SiTe (Cmc21); HSE06+D3(BJ); theoretical minimum vertical band gap 1.242 eV
Ruddlesden-Popper SnBa$_{2}$O$_{4}$ (I4/mmm, no. 139); r²SCAN; atomic volume 16.4 Å3/atom; vs observed: volume 16.17 Å³/atom (diffraction)